Crystal; Symmetry; Case; experiment; Functional; Result
Sc6O5F8; No. 8; (010) slab; -; r2SCAN+rVV10; specific surface energy 0.73 J m-2
BaPbBi4NiTiSi12O36; No. 149; -; -; r²SCAN; "theoretical density 4.94 g/cc; energy relative to competing phases 32 meV/atom; cohesion energy 5.82 eV/atom"
LiZnGeO2(BO3); No. 55; (001) slab; -; r²SCAN; specific surface energy 0.89 J m-2
Ti2Tl2N; No. 194; -; -; r²SCAN; V/N 17.2 A^3/atom
BaHgSe2; No. 29; (001) slab; -; r2SCAN+rVV10; specific surface energy 0.50 J m-2
Bi4GaGe4O14(AsO4); No. 6; -; -; HSE; "calculated minimum vertical gap between the valence and conduction bands 4.38 eV; calculated E_g (with SOC) 4.21 eV; theoretical density 5.99 g/cc; energy relative to competing phases 29 meV/atom"
powellite (CaMoO4); -; -; -; r2SCAN+U; net magnetic moment μ 0.00 μB/atom
KInSe2; I4/mcm; -; KInSe2 (C2/c): band gap 2.71 eV (film, UV/visible spectroscopy); HSE; calculated band gap 2.66 eV
CoGa3O6; P21/m; -; -; r2SCAN+U; "modulus of rigidity 87 GPa; Young's modulus of elasticity 225 GPa"
MnFeCo2; No. 123; (100) slab; -; r²SCAN; specific surface energy 2.61 J m-2
RaBa23Bi15O61(NO3); No. 160; -; -; r²SCAN; "theoretical density 6.58 g/cc; energy relative to competing phases 114 meV/atom; cohesion energy 4.47 eV/atom"
CsNi9In2Sn5; P-6m2; -; -; r2SCAN+rVV10; "modulus of rigidity 30 GPa; Young's modulus of elasticity 75 GPa"
Lu2HfSnS6; Fdd2; -; -; r2SCAN+rVV10; calculated band gap 1.09 eV
Cs4KBiTaO3; Cmc21; -; -; r2SCAN+rVV10; "theoretical density 4.40 g/cc; energy relative to competing phases 109 meV/atom; cohesion energy 3.94 eV/atom; Fermi-level density of states 0.14 per eV per atom"
CaAg5BeAl5Te12; No. 5; (001) slab; -; r²SCAN; specific surface energy 0.29 J m-2
Ba2SrCa2Si2N6; No. 15; -; -; r²SCAN; ΔH_f -1.25 eV/atom